DFT results

At the DFT-r2SCAN level, trigonal MgSnH₆ (P312) shows an effective mass of electrons of 0.27 m₀. At the PET-OMat-S (machine-learned potential) level, rock-salt YTe (Fm3̄m) shows a V/N of 29.3 Å³/atom. In experiments on YTe (Fm-3m), the volume is 28.57 Å³/atom (diffraction).